Calculated properties

Within PET-OMat-S (machine-learned potential), PtPd2Rh3La3Ca3 in #5 is found to have a cell volume per atom of 23.8 Å³/atom. Cu3KSSe in #156 was studied in DFT-r2SCAN, where its cell volume per atom equals 24.3 Å³/atom. Within DFT-r2SCAN, AgCa2LiBr6 in #146 (uniaxial [1-100] strain of +4.5%) is found to have a cell volume per atom of 29.3 Å³/atom. Within DFT (LDA), AgAuSrBa in #216 is found to have a cell volume per atom of 27.8 Å³/atom. Within DFT-PBEsol, Hg2GeSiAs4 in I-4 is found to have a cell volume per atom of 24.5 Å³/atom. Within HSE06+D3, HgTeSeS in #12 is found to have a cell volume per atom of 26.7 Å³/atom. Within WC, LaBaNaCl6 in #143 is found to have a cell volume per atom of 25.2 Å³/atom. InAlBa2O5 in #42 was studied in PBEsol+D3, where its cell volume per atom equals 15.3 Å³/atom. When InAlBa2O5 (P63/mmc) is measured, the volume is 15.78 Å³/atom (diffraction). Within HISS, Ni2AlGe in P4/mmm is found to have a cell volume per atom of 11.7 Å³/atom. Within DFT-PBEsol, Cd2MgSeTe2 in #156 is found to have a cell volume per atom of 31.6 Å³/atom. Within DFT-HSE06, Mg2AgAlSe4 in I-42m (+0.8% biaxial strain in the (001) plane) is found to have a cell volume per atom of 25.6 Å³/atom. Within DFT-r2SCAN, In2AuCu5 in #139 is found to have a cell volume per atom of 14.7 Å³/atom. BaHgAsH in P4/nmm was studied in mBEEF (remark: doubtful: it relaxed to a cell whose proportions differ from the given one's by over 8%), where its cell volume per atom equals 23.6 Å³/atom. Within DFT-PBEsol, ordered In0.25Ga0.75P0.75Sb0.25 in #6 is found to have a cell volume per atom of 23.4 Å³/atom. Within DFT-PBEsol, FeN in #139 is found to have a cell volume per atom of 8.0 Å³/atom. Measurements on FeN (F-43m) find a volume of 9.99 Å³/atom (diffraction). K2NiF4-type Ca2SiO4 ((100) biaxial strain, ε = +2%) was studied in PET-OMat-S (machine-learned potential), where its cell volume per atom equals 11.2 Å³/atom. Experimentally, unstrained Ca2SiO4 (P21/c) has a volume of 12.37 Å³/atom (diffraction). Within DFT-PBEsol, LuNaPoTe in #166 (superlattice, 2/2 stacking) is found to have a cell volume per atom of 30.9 Å³/atom. TiV3 in #65 was studied in DFT-r2SCAN, where its cell volume per atom equals 14.2 Å³/atom. LiYO2 in #166 was studied in DFT-HSE06, where its cell volume per atom equals 14.9 Å³/atom. Experimentally, LiYO2 (P21/c) has a volume of 12.87 Å³/atom (diffraction). ordered Cu5Sn0.5Ge0.5 in #12 (at p = 1.5 GPa) was studied in DFT-HSE06, where its cell volume per atom equals 12.9 Å³/atom. Within DFT-PBEsol, IrMoV2 in #225 is found to have a cell volume per atom of 13.6 Å³/atom. Within SevenNet-0 (machine-learned potential), AgAsO2 in P21/m is found to have a cell volume per atom of 16.3 Å³/atom. MoWCdSrO8 in #82 was studied in PET-OMat-S (machine-learned potential), where its cell volume per atom equals 14.1 Å³/atom. Within GFN1-xTB (tight binding), B2Ga2Al3P7 in #160 is found to have a cell volume per atom of 19.1 Å³/atom.